According to vdW-DF, rhombohedral In2PBi (space group R3m) has a volume of 35.2 Å³/atom. At the MS2 level, GaBN2 (space group P3m1) shows a hole mass (harmonic mean over directions) of 0.654 m_e. According to DFT-PBE, GaTaC2 (space group R3m) has a theoretical smallest direct gap of 1.565 eV. According to PET-MAD-S 1.6+D3(BJ) (machine-learned potential), monoclinic ordered Sn0.5Ge0.5S0.25Se1.75 (space group Cm) has a shear modulus (Hill average) of 17.83 GPa and a Young's modulus (Hill average) of 46.24 GPa. At the r²SCAN+rVV10 level, rhombohedral Mo2Pt (space group R32) shows a density of states within about 0.2 eV of the Fermi level of 0.766 states/eV per atom. According to DFT-PBE, dhcp Pd has an elastic constant C13 of 125.8 GPa, an elastic constant C33 of 259.7 GPa and an elastic constant C44 of 36.05 GPa. According to DFT-PBE, trigonal KErH2 (space group P-3m1) (on the lattice of KLaH2) has a magnetic moment of 0.49 μB/atom. At the DFT-PBE level, tetragonal TlReS4 (space group I41/amd) shows a theoretical band gap of 0.81 eV. At the rSCAN level, delta′-NbN (space group P63/mmc) (+1% biaxial strain in the (0001) plane) shows a volume of 11.0 Å³/atom. When unstrained NbN (P63/mmc) is measured, the volume is 10.55 Å³/atom (diffraction). At the SevenNet-l3i5 (machine-learned potential) level, monoclinic ordered Sc0.25In0.5Al0.25N (space group Cm) shows a lowest optical phonon at the zone centre (negative if imaginary) of 90.65 cm⁻¹. According to WC, orthorhombic ordered Ga0.25Al0.75 (space group Cmmm) has an elastic Debye temperature of 318.1 K. At the PBE0@PBE level, rhombohedral Li2NbBiO6 (space group R3) (-2% biaxial strain in the (0001) plane) shows a theoretical band gap of 3.69 eV. At the DFT-PBE level, cubic Ba2PbTiO6 (space group Fm-3m) shows a mean electronic relative permittivity of 6.275, a long-wavelength refractive index (mean over directions) of 2.505 and a birefringence (extraordinary less ordinary index) of 0.000. At the PW91 level, rhombohedral ordered Rb0.5Li0.5BiO3 (space group R3) (remark: doubtful: it includes the strain energy of another functional's geometry) shows a formation energy of -1.12 eV/atom. According to PET-OMat-S (machine-learned potential), α-NiS (remark: without LO-TO splitting) has a highest zone-center phonon of 245 cm-1. In the lab, NiS (R3m) shows a highest zone-centre phonon of 370 cm⁻¹ (Raman). At the PET-OMat-S (machine-learned potential) level, pyrite-type ZnSe2 (-2% uniaxial strain along [110]) shows a volume of 21.5 Å³/atom.